AlCNbTi [P6̄m2, no. 187] by DFT (PBEsol) -> average volume per atom 14.0 A^3/atom
C₁₀H₁₆N₂O₂ [P1̄, no. 2], external pressure of 1 GPa by SevenNet-0+D3(BJ) (machine-learned potential) (remark: doubtful: it relaxed to a cell whose proportions differ from the given one's by over 8%) -> average volume per atom 7.4 A^3/atom; vs measured: C10H16N2O2 (P-1) at ambient pressure: volume = 8.25 Å³/atom (150 K, diffraction)